Calculated properties

Formula; Symmetry; System; lab value; Theory; Remark; Result
B2 YAu; Pm-3m; -; -; LDA; -; "electronic DOS in a window of about ±0.2 eV centered on the Fermi energy 0.614 states/eV per atom; mean Fermi speed 6.004 10⁵ m/s"
Li3MoF6; Fm-3m; at 15 GPa; -; HSE06@PBE; -; net magnetic moment μ 0.30 μB per atom
niobium metal; -; P = 4 GPa; Nb (Im-3m) at ambient pressure: volume 18.07 Å³/atom (diffraction); MEAM (force field); -; cell volume per atom 17.6 Å^3/atom
ordered InSe₀.₂₅S₀.₇₅; Pm; -; -; PET-OMat-S (machine-learned potential); doubtful: it relaxed to a cell whose proportions differ from the given one's by over 8%; enthalpy of formation -0.51 eV atom⁻¹